[PBEsol] Pd6GeSi2 in P-6, at 6 GPa: volume change = -2.882 %
[PBEsol] defect chalcopyrite CdGa2Se4 in I-4, -2% biaxial strain in the (001) plane: hole effective mass (harmonic mean over directions) = 0.256 m_0, E_strained − E_unstrained = 3.020 meV per atom, direction-averaged in-plane stress σip (positive for tension) = -0.906 GPa
[LDA] ZrS2 in P4_2/nmc (remark: doubtful: it includes the strain energy of another functional's geometry): energy difference ΔE with respect to the Fm-3m phase = -58.10 meV per atom
[PET-OMAD-S (machine-learned potential)] SnGe9 in Cm: formation energy from the elements = 0.02 eV atom⁻¹
[PBEsol] BiNi2LaSi in I4mm: volume per atom = 18.7 Å3/atom
[PBEsol] In2Ga3SbAs4 in R3m: density = 5.474 g/cm³, avg. NN distance rNN = 2.525 Å, cell parameter a = 4.183 Å, cell length c = 51.66 Å, average distance from the Sb site to its 4 nearest neighbors = 2.702 Å
[PBEsol] ScInAl2O6 in R3, -3% biaxial strain in the (0001) plane, other dimensions held: electron effective mass m* = 0.45 m_0
[MACE-MPA-0 (machine-learned potential)] PbSrTi2O6 in P4/mmm: volume per atom = 12.4 Å3/atom
[PBEsol] AlTa3 in Pm-3n, on the lattice of W3Al: softest optical mode frequency at q = 0 (negative if unstable) = -72.52 1/cm
[r²SCAN] stannite Cu2CdSnS4 in I-42m, +2.4% biaxial strain in the (001) plane: calculated minimum vertical band gap = 0.195 eV [experimental value: unstrained Cu2CdSnS4 (I-42m): band gap 1.45 eV]
[PBEsol] IrCoAl4 in Cmmm, +1.5% uniaxial strain along [100]: maximum first-shell Ir–neighbour separation r_max = 2.749 Å, mean ε_trans = -0.367 %
[r²SCAN] VHfO4 in P4/mmm, at 12 GPa: magnetization M = 0.17 Bohr magnetons per atom
[LDA] SnPb2S2Se in Imm2, +1.5% biaxial strain in the (001) plane: E_strained − E_unstrained = 4.094 meV per atom, direction-averaged in-plane stress σip (positive for tension) = 1.708 GPa
[PW91] AlGaB2N4 in Cm, Cm order with 46% unlike pairs: volume per atom = 8.6 Å3/atom
[PBEsol] SnTe, nanosheet: softest optical mode frequency at q = 0 (negative if unstable) = 32.05 1/cm
[TPSS] Pb3ZrTi2O9 in Pm (remark: doubtful: it includes the strain energy of another functional's geometry): formation energy from the elements = -2.42 eV atom⁻¹
[HSE06@PBE] MgGeO3 in C2/m, -3% biaxial strain in the (001) plane: calculated energy gap = 4.74 eV [experimental value: unstrained MgGeO3 (Pbca): optical gap 5.68 eV (polycrystal, 295 K, diffuse reflectance)]
[PBEsol] HfBa2Te4 in I4/mmm, +2.4% biaxial strain in the (001) plane: volume per atom = 38.4 Å3/atom
[PBE] HfZrTe2Se2, sheet, +1.6% biaxial strain in its plane: work function φ = 4.81 eV
[vdW-DF] FeSb2 in Pnnm: softest optical mode frequency at q = 0 (negative if unstable) = 81.24 1/cm
[LDA (VWN)] MoN in P6_3/mmc, -1.6% biaxial strain in the (0001) plane: mean density of states in a window of roughly ±0.2 eV centred on EF = 0.374 states/eV per atom
[RPBE] Pb2IrMnY2 in P-4m2: magnetization M = 0.67 Bohr magnetons per atom
[AM05] Na2Si2O5 in P4/mmm: electron effective mass m* = 0.39 m_0
[LDA] GaAl7P8 in Pm, -2% uniaxial strain along [010]: electron effective mass m* = 0.32 m_0